Calculated properties

## Ga<sub>3</sub>PAs<sub>2</sub> (P3m1, #156), +1.5% biaxial strain parallel to (0001), zero out-of-plane strain
GFN1-xTB (tight binding) results
remark: without LO-TO splitting
highest zone-center phonon frequency: 303 cm⁻¹

## ScInSnSiO7 (P1)
MACE-MPA-0 (machine-learned potential) results
remark: without LO-TO splitting
highest zone-center phonon frequency: 910 cm⁻¹

## AuPd<sub>3</sub> (Pm-3m, #221), at the lattice parameters of Cu<sub>3</sub>Au
EAM (force field) results
remark: without LO-TO splitting
highest zone-center phonon frequency: 261 cm⁻¹

## cotunnite-type thorium disulfide
SevenNet-0 (machine-learned potential) results
remark: without LO-TO splitting
highest zone-center phonon frequency: 306 cm⁻¹

## titanium nickel tin (TiNiSn) (F-43m, #216), at the lattice parameters of HfNiSn
PET-OMat-S+D3(BJ) (machine-learned potential) results
remark: without LO-TO splitting
highest zone-center phonon frequency: 221 cm⁻¹
experiment: unstrained TiNiSn (F-43m): highest zone-centre phonon 255 cm⁻¹ (Raman spectroscopy)

## GaBAsSb (P3m1, #156)
DFT-PBEsol results
remark: without LO-TO splitting
highest zone-center phonon frequency: 711 cm⁻¹

## ordered Ta<sub>0.5</sub>Nb<sub>0.5</sub>Ir (P4/mmm, #123), +1.6% (001) biaxial strain
DFT-PBEsol results
remark: without LO-TO splitting
highest zone-center phonon frequency: 224 cm⁻¹

## CaF2 (Fm-3m), +1% biaxial strain in the (111) plane, other dimensions held
DFT (r2SCAN) results
remark: without LO-TO splitting
highest zone-center phonon frequency: 318 cm⁻¹
experiment: unstrained CaF2 (fluorite, Fm-3m): highest zone-centre phonon 323 cm⁻¹ (single crystal, 300 K, Raman spectroscopy)

## SnNbPb<sub>2</sub>S<sub>6</sub> (P4/mmm, #123)
MACE-MPA-0 (machine-learned potential) results
remark: without LO-TO splitting
highest zone-center phonon frequency: 374 cm⁻¹

## ordered AlIn<sub>0.5</sub>Ga<sub>0.5</sub>O<sub>3</sub> (P-6m2, #187)
MACE-MPA-0+D3(BJ) (machine-learned potential) results
remark: without LO-TO splitting
highest zone-center phonon frequency: 845 cm⁻¹

## tungsten disulfide (WS<sub>2</sub>), two-dimensional structure
PET-OMat-S (machine-learned potential) results
remark: without LO-TO splitting
highest zone-center phonon frequency: 426 cm⁻¹

## indium arsenide (InAs)
PET-OMat-S (machine-learned potential) results
remark: without LO-TO splitting
highest zone-center phonon frequency: 199 cm⁻¹
experiment: highest zone-centre phonon 214.8 cm⁻¹

## FeAlLa<sub>2</sub>O<sub>6</sub> (P4/mmm, #123)
PET-OMat-S (machine-learned potential) results
remark: without LO-TO splitting
highest zone-center phonon frequency: 680 cm⁻¹

## Cd<sub>6</sub>S<sub>5</sub>Se (P3m1, #156)
DFT-PBEsol results
remark: without LO-TO splitting
highest zone-center phonon frequency: 294 cm⁻¹

## Sn2GeSiO8 (P2/m)
DFT-PBEsol results
remark: without LO-TO splitting
highest zone-center phonon frequency: 837 cm⁻¹

## ordered Sn<sub>0.25</sub>Si<sub>0.25</sub>Ge<sub>0.5</sub> (P3m1, #156), +3% (0001) biaxial strain
rVV10 results
remark: without LO-TO splitting
highest zone-center phonon frequency: 318 cm⁻¹